{"formula": "zirconium monobromide", "sg": "R-3m, rhombohedral", "case": "(0001) plane strained biaxially by +2.4%", "xc": "PBE+D3(BJ)", "average volume per atom [Å³/atom]": 25, "experiment": "unstrained ZrBr (R-3m): volume = 24.86 Å³/atom (diffraction)"}
{"formula": "Nb3Ta2N5", "sg": "C2/m, monoclinic", "xc": "r2SCAN", "distance from nitrogen to the closest atom in its first coordination shell [angstrom]": 2.078, "longest N bond length in the first coordination shell [angstrom]": 2.342}
{"formula": "NbHf2TaGe4", "sg": "Pmmm, orthorhombic", "xc": "PET-OMat-S (machine-learned potential)", "remark": "without LO-TO splitting", "highest Γ-point phonon frequency [cm⁻¹]": 251}
{"formula": "Li5PS4Cl2", "sg": "Amm2, orthorhombic", "case": "-0.75% strain applied along the [010] axis", "xc": "PBE", "reciprocal of the direction-averaged inverse hole effective mass [m_e]": 1.428, "elastic strain energy [meV per atom]": 0.138, "uniaxial tensile stress (negative in compression) [GPa]": -0.305}
{"formula": "WMoSe4", "case": "sheet, +1.6% biaxial strain in its plane", "xc": "PBE", "CBM effective mass [m_e]": 0.40}
{"formula": "BiPb", "sg": "C2/m, monoclinic", "case": "+1% strain applied along the [100] axis", "xc": "PET-OMAD-S (machine-learned potential)", "remark": "doubtful: it relaxed to a cell whose proportions differ from the given one's by over 8%", "elastic strain energy [meV per atom]": 0.253, "uniaxial tensile stress (negative in compression) [GPa]": 0.245}
{"formula": "AuPt", "sg": "P-6m2, hexagonal", "case": "(0001) plane strained biaxially by +2.25%", "xc": "PBEsol", "a-axis length [angstrom]": 2.846, "cell length c [angstrom]": 4.661, "ρ_calc [g cm⁻³]": 19.92, "mean NN distance [angstrom]": 2.846, "distance from gold to the closest atom in its first coordination shell [angstrom]": 2.846, "longest Au bond length in the first coordination shell [angstrom]": 2.851}
{"formula": "Sn3Zn5Se7Te", "sg": "Pm", "xc": "TASK", "reciprocal of the direction-averaged inverse hole effective mass [m_e]": 0.898}
{"formula": "TlAlH4", "sg": "P4/mmm", "xc": "SevenNet-l3i5 (machine-learned potential)", "average volume per atom [Å³/atom]": 13}
{"formula": "ZnCdCaSe3", "sg": "P3m1, trigonal", "xc": "HSE06@PBE", "calculated smallest direct gap [eV]": 1.858}
{"formula": "ZrBaO2Se", "sg": "P4/mmm, tetragonal", "xc": "PBEsol", "average volume per atom [Å³/atom]": 19}
{"formula": "germanium diiodide", "sg": "P42/mnm, tetragonal", "case": "using the SnI2 cell parameters", "xc": "PBE", "arithmetic mean of the Voigt and Reuss shear moduli [GPa]": 6.67, "Hill-averaged Young's modulus [GPa]": 14.45, "single-crystal elastic constant C11 [GPa]": 9.22, "single-crystal elastic constant C12 [GPa]": -0.29, "single-crystal elastic constant C13 [GPa]": 5.84}
{"formula": "Ga2PAs", "sg": "P3m1, trigonal", "xc": "PBEsol", "remark": "without LO-TO splitting", "highest Γ-point phonon frequency [cm⁻¹]": 349}
{"formula": "Sn4ZnMgO10", "sg": "Amm2, orthorhombic", "case": "(001) plane strained biaxially by +2%", "xc": "rigid-ion Morse (force field)", "average volume per atom [Å³/atom]": 13}
{"formula": "TiMoS3Se", "sg": "P3m1", "xc": "GFN1-xTB (tight binding)", "remark": "doubtful: it relaxed to a cell whose proportions differ from the given one's by over 8%", "softest optical mode frequency at q = 0 (negative if unstable) [cm⁻¹]": 15.53}
{"formula": "lanthanum tantalate", "sg": "P-4m2, tetragonal", "xc": "LDA", "formation energy per atom [eV per atom]": -3.3}